MoSSe in P-6m2, P-6m2-ordered, unlike-pair fraction 35%; r²SCAN+D3(BJ); volume 19.1 Å³ per atom
orthorhombic tridymite (SiO2) in C2221, +1.5% uniaxial strain along [100], other dimensions held; GGA-PBE; calculated smallest direct gap 5.474 eV; vs expt.: unstrained SiO2 (P42/mnm): optical gap 8.75 eV (single crystal, 290 K, optical absorption threshold)
BiSnSbTe4, two-dimensional structure; GLLB-SC; electron effective mass 0.13 electron masses
CaH2O2, sheet; r²SCAN; ionization energy 5.21 eV